First-principles data

crystal	space group	case	functional	remark	result	measured
Li$_3$Co$_2$Hf$_3$	P$\bar{6}$2m, hexagonal	keeping the Hf$_3$Co$_2$Cu$_3$ lattice	AM05	-	mean density of states in a window of roughly ±0.2 eV centred on E$_F$ 0.732 states/eV per atom	-
BiTi$_2$Sc$_2$Sb	I4mm, tetragonal	-	DFT (r2SCAN)	-	frequency of the lowest Γ-point optical mode (negative values denote imaginary frequencies) 82.03 cm-1	-
ordered Hf$_{0.5}$Zr$_{1.5}$PbAs	P$\bar{6}$m2, hexagonal	-	HSEsol+SOC	-	mean density of states in a window of roughly ±0.4 eV centred on E$_F$ 0.594 states/eV per atom	-
YSeCl	Pmmn	-	RPA@r2SCAN	-	heat of formation -2.3 eV/atom	-
InAg	P6/mmm, hexagonal	-	MS1	-	atomic volume 22 Å³ per atom	-
Zn$_2$CoMn	I4/mmm, tetragonal	at 3 GPa	DFT (r2SCAN)	-	C33 200.1 GPa; C44 101.1 GPa; largest local magnetic moment (spin contribution) 3.645 μ_B	-
Co$_2$RhTa	P4/mmm, tetragonal	-	DFT-LDA	-	calculated energy gap 0.0 eV	-
Rb3NbSe3Te	Cm	Cm order with 53% unlike pairs	PET-OMAD-S+D3(BJ) (machine-learned potential)	-	energy per atom referenced to the R3m atomic arrangement -0.048 meV/atom	-
1T-platinum ditelluride	-	(0001)-plane biaxial strain: -1%	hybrid DFT (HSE06)	-	atomic volume 25 Å³ per atom	unstrained PtTe2 (P-3m1): volume = 24.43 Å³/atom (diffraction)
PtPd$_2$C$_2$	C2, monoclinic	(010)-plane biaxial strain: -1.5%	DFT (r2SCAN)	-	mean density of states in a window of roughly ±0.2 eV centred on E$_F$ 0.410 states/eV per atom; E$_{strain}$ 2.948 meV/atom; mean in-plane stress (negative in compression) -2.703 GPa	-
iron chromium sulfide	Fd$\bar{3}$m, cubic	-	DFT (PBEsol)	-	unit-cell parameter a 9.701 Å; mass per unit volume 4.192 g cm⁻³; mean distance to the closest neighbouring atom 2.260 Å; shortest Cr–X distance (X in the first shell) 2.358 Å; distance from Cr to its farthest first-shell neighbor 2.358 Å	a = 9.966 Å (daubreeite, spinel type, 298 K, X-ray diffraction), density = 3.83 g/cm³ (spinel, experimental density)
PtTiGe	P2$_1$/m, monoclinic	-	DFT (r2SCAN)	-	heat of formation -0.6 eV/atom	-
Na$_3$SbTe$_4$	I$\bar{4}$3m, cubic	-	hybrid DFT (HSE06)	-	calculated energy gap 0.2 eV	-
Sc4Ni6SiGe	P-3m1	+0.8% uniaxial strain along [11-20]	DFT (r2SCAN)	-	mean density of states in a window of roughly ±0.4 eV centred on E$_F$ 0.568 states/eV per atom; E$_{strain}$ 0.654 meV/atom; uniaxial stress σ (positive in tension) 1.860 GPa	-
GaPd$_5$Zr	P4/mmm, tetragonal	ε_[001] = -2%, uniaxial	r2SCAN+SOC	-	mean density of states in a window of roughly ±0.2 eV centred on E$_F$ 0.164 states/eV per atom; uniaxial stress σ (positive in tension) -2.607 GPa	-
ordered AlTa$_{0.5}$Nb$_{0.5}$O$_4$	Pnc2, orthorhombic	at 12 GPa	vdW-DF-C09	-	calculated energy gap 3.0 eV	-
Mo$_5$Ge$_3$	I4/mcm, tetragonal	-	DFT-LDA	-	mean density of states in a window of roughly ±0.4 eV centred on E$_F$ 0.690 states/eV per atom	-
AlV$_2$N	P6$_3$/mmc, hexagonal	-	DFT (PBEsol)	-	bulk modulus K 191 GPa	-
ordered Mg$_{0.5}$Cd$_{0.25}$Zn$_{0.25}$Se	I$\bar{4}$2m, tetragonal	-	vdW-DF2	-	calculated energy gap 1.2 eV	-
Ga$_2$Ag$_2$Ca$_2$Ba	R$\bar{3}$m, rhombohedral	-	vdW-DF	doubtful: it relaxed to a cell whose proportions differ from the given one's by over 8%	atomic volume 30 Å³ per atom	-
CdPb$_2$SSe$_2$	I4mm, tetragonal	-	DFT (PBEsol)	-	heat of formation -0.5 eV/atom	-
Ni$_4$Co$_3$Fe$_8$Mn	P4mm, tetragonal	-	HSEsol	-	net spin moment 2.2 μ_B/atom	-
tetragonal TiBe$_{12}$	-	-	DFT (PBEsol)	-	atomic volume 8 Å³ per atom	-
InZr$_3$N$_2$	P6$_3$/mmc, hexagonal	at 16 GPa	LDA (VWN)	-	calculated energy gap 0.0 eV	-